First-principles data

When Ti2Ta2Ru5Al [Amm2] (-2% uniaxial strain along [001]) is calculated with r2SCAN (remark: doubtful), the N(E) within ~0.2 eV of EF is 0.287 states/eV per atom.

We ran PET-MAD-S 1.6+D3(BJ) (machine-learned potential) on ordered Mg0.8Hg0.2Te [Imm2, orthorhombic] and found that its bulk modulus is 37 GPa.

We ran PBEsol on rhombohedral CsGeBr3 [R3m, rhombohedral] and found that its atomic volume is 33.0 Å3/atom.

We ran LAK on Ag2Ni3Sn2 [Cm, monoclinic] and found that its N(E) within ~0.2 eV of EF is 0.570 states/eV per atom.

We ran PBEsol on Mg4Ga2O7 [P63/mmc] (at 8 GPa) and found that its computed direct band gap is 3.013 eV.

When ordered Ta0.5Nb0.5MnRu2 [R-3m, rhombohedral] ((0001) plane strained biaxially by -3%) is calculated with PBE, the N(E) within ~0.2 eV of EF is 0.742 states/eV per atom, the spin polarization around the Fermi energy is 68.76 %, the maximum atom-resolved spin moment is 3.399 μ_B, the strain energy is 37.62 meV atom⁻¹ and the mean in-plane normal stress in the tension-positive convention is -13.73 GPa.

We ran PBE+U on Na2CuNiF6 [P4mm] and found that its a-axis lattice constant is 4.004 Å and its lattice parameter c is 7.968 Å.

When CdS [P6_3mc, hexagonal] (in the unit cell of CdSe) is calculated with PBE+D4, the min. optical phonon freq. at Γ (imag. as negative) is 45.41 cm^-1.

In experiments on LaAl2 (Fd-3m) at ambient pressure, the band gap is 0 eV (a metal, no gap). We ran PBEsol on MgCu2-type LaAl2 (at 6 gigapascals) and found that its computed energy band gap is 0.00 eV.

As measured, unstrained SiC (3C, F-43m) has a smallest direct gap of 6.0 eV (298 K). We ran HSE06@PBE on 4H-SiC (ε_biax = -4.5% in the (0001) plane, all other strains zero) and found that its computed direct band gap is 4.221 eV.

We ran MACE-MPA-0 (machine-learned potential) on Ta2NbN3 [P-6m2, hexagonal] (-1.6% [1-100] uniaxial strain) and found that its atomic volume is 10.8 Å3/atom.

When Y3NiSi2 [Pnma] is calculated with PBE, the atomic volume is 21.8 Å3/atom.

When Sc3Ga5BAl3N12 [P31m, trigonal] (ε_biax = -3% in the (10-10) plane, all other strains zero) is calculated with r2SCAN, the strain energy is 29.87 meV atom⁻¹ and the mean in-plane normal stress in the tension-positive convention is -14.86 GPa.

When Na2ZnSiO4 [C2221] is calculated with PBEsol, the ΔHf is -2.19 eV per atom.

We ran PBE on ordered Ta0.5Nb0.5Se4 [P422, tetragonal] and found that its ΔHf is -0.53 eV per atom.

We ran PBEsol on La2PdZn [P4/mmm, tetragonal] and found that its computed energy band gap is 0.00 eV.

We ran HSE06 on Pb2TiRuO6 [I4/m] (+1.6% uniaxial strain along [001]) and found that its computed energy band gap is 0.00 eV.

We ran PBEsol on CuRh2N2Cl2 [R3m, rhombohedral] ((11-20) plane strained biaxially by +2.25%) and found that its a-axis lattice constant is 6.279 Å, its lattice parameter c is 17.63 Å, its ρ is 6.230 g/cc, its ⟨dNN⟩ is 2.073 Å, its distance from chlorine to the closest atom in its first coordination shell is 2.277 Å and its strain component in the direction normal to (11-20) is -1.998 %.

As measured, unstrained As2S3 (phase not stated) has a smallest direct gap of 2.9 eV (single crystal, 10 K, strong direct-transition edge, optical absorption). We ran PBE+D3(BJ) on As2S3 [P-1] (-1.5% uniaxial strain along [100]) and found that its computed direct band gap is 1.851 eV.

We ran LDA on Ti5RuAlC3 [R3m] (+1% uniaxial strain along [0001]) and found that its atomic volume is 12.2 Å3/atom.

We ran PBEsol on ordered Sc0.5In0.25Al0.25N [R3m, rhombohedral] and found that its a-axis lattice constant is 3.133 Å, its lattice parameter c is 30.58 Å, its ρ is 5.515 g/cc, its ⟨dNN⟩ is 2.186 Å, its distance from scandium to the closest atom in its first coordination shell is 2.206 Å and its distance from Sc to its farthest first-shell neighbor is 2.232 Å.

As measured, NaCoO2 (O3-type layered, R-3m) at ambient pressure has a = 2.886, c = 15.587 Å (300 K, hexagonal setting, synchrotron powder XRD). We ran PBE on O3-NaCoO2 (at 10 gigapascals) and found that its a-axis lattice constant is 2.878 Å, its lattice parameter c is 15.15 Å, its ρ is 5.221 g/cc, its ⟨dNN⟩ is 2.013 Å, its distance from oxygen to the closest atom in its first coordination shell is 1.927 Å and its distance from O to its farthest first-shell neighbor is 1.927 Å.

When Co3In2 [R-3m] is calculated with PET-OMat-S (machine-learned potential) (remark: without LO-TO splitting), the highest-frequency Γ mode without LO–TO splitting is 249 cm^-1.

When Hg2MgZn3Se6 [Cc, monoclinic] is calculated with PBEsol, the ρ is 6.062 g/cc, the ⟨dNN⟩ is 2.487 Å, the a-axis lattice constant is 13.73 Å, the cell length b is 12.39 Å, the lattice parameter c is 7.161 Å and the conventional unit cell angle β is 99.99 °.